Formula & Symmetry & Case & Functional & Remark & Result & experiment \\
\hline
Cd$_3$SbI$_3$ & Pm, monoclinic & - & BLYP & - & E$_f$ -0.6 eV/atom & - \\
K$_2$CN$_2$ & C2/m, monoclinic & - & optB86b-vdW & doubtful & harmonic mean of the directional hole effective masses 3.113 m_0 & - \\
FeIrNi6 & P4/mmm & - & r2SCAN & - & N(E) within ~0.2 eV of E$_F$ 1.055 states/eV per atom; spin polarization near the Fermi level -68.70 %; largest single-site spin moment (m$_{max}$) 3.242 μB & - \\
RhPtAgAl & F$\bar{4}$3m, cubic & - & PBEsol & - & V/N 15 Å³/atom & - \\
TaWSi$_2$C$_4$ & P3m1, trigonal & - & PBEsol & - & V/N 12 Å³/atom & - \\
NaCl-type LuBi & - & under uniaxial strain of -1.5% in the [001] direction & rev-vdW-DF2 & doubtful: the pseudopotential, basis or grid may have caused an error & lowest zone-centre optic mode frequency (negative when imaginary) 115.4 1/cm & - \\
CdHgSe$_2$ & R3m, rhombohedral & - & PBEsol & - & elastic constant C$_{44}$ 12.80 GPa; VRH Poisson's ratio 0.371; polycrystalline longitudinal sound velocity 3.235 km/s; polycrystalline transverse sound velocity 1.467 km/s; Debye temperature from elastic wave velocities 160.9 K & - \\
Sn2SBr2 & R-3m & - & rev-vdW-DF2 & - & V/N 30 Å³/atom & - \\
SrAg$_2$S$_2$ & I4/mmm, tetragonal & - & r2SCAN & - & V/N 21 Å³/atom & - \\
SrCaCu4O6 & Pmm2 & - & GAM & - & N(E) within ~0.4 eV of E$_F$ 0.311 states/eV per atom & - \\
Ti$_2$ZrRuN$_4$ & P$\bar{6}$m2, hexagonal & external pressure of 9 GPa & PBEsol & - & N(E) within ~0.2 eV of E$_F$ 0.623 states/eV per atom & - \\
C3H9ISn & P21/m & at 3 GPa & HSE06+D3(BJ) & - & theoretical smallest valence-to-conduction band gap at the same k-point 4.666 eV & - \\
LaCoZn$_3$ & Pm$\bar{3}$m, cubic & external pressure of 5 GPa & PBEsol & - & N(E) within ~0.2 eV of E$_F$ 0.765 states/eV per atom; largest single-site spin moment (m$_{max}$) 0.001 μB & - \\
YLuH$_2$O$_2$S$_2$ & Pm, monoclinic & - & DSH & - & theoretical smallest valence-to-conduction band gap at the same k-point 5.022 eV; median of the optical transition energies 8.972 eV & - \\
LaPdSn$_4$ & Cmcm, orthorhombic & - & r2SCAN & - & theoretical bandgap 0.0 eV & - \\
FeCo7 & P-6m2 & - & HSE06 & doubtful: the cell isn't fully relaxed & net spin moment 2.2 μB/atom & - \\
Ag$_3$PtGa$_3$Ge$_2$ & P$\bar{6}$2m, hexagonal & - & r2SCAN & doubtful & N(E) within ~0.2 eV of E$_F$ 0.322 states/eV per atom & - \\
CuPbSeF & P4/nmm & - & r2SCAN & - & lowest zone-centre optic mode frequency (negative when imaginary) 40.04 1/cm & - \\
HfMn$_4$Zn & F$\bar{4}$3m, cubic & - & PET-OMat-S (machine-learned potential) & - & V/N 13 Å³/atom & - \\
RuNi2Pt2Pd & P4/mmm & - & SCAN+rVV10 & - & net spin moment 0.3 μB/atom & - \\
Cs$_2$PoBr$_6$ & Fm$\bar{3}$m, cubic & - & PBEsol+D3(BJ)-ATM+SOC & - & V/N 34 Å³/atom & volume 36.87 Å³/atom (diffraction) \\
Ti$_2$MoSiGe$_5$ & C2, monoclinic & - & r2SCAN+SOC & - & N(E) within ~0.2 eV of E$_F$ 0.298 states/eV per atom & - \\
CrMn$_3$Ni$_2$ & Amm2, orthorhombic & external pressure of 8 GPa & r2SCAN & - & longest Mn bond length in the first coordination shell 2.508 Å; ΔV/V$_0$ -2.680 % & - \\
In$_2$Al$_5$N$_6$As & R3m, rhombohedral & - & HSE06 & - & theoretical bandgap 0.0 eV & - \\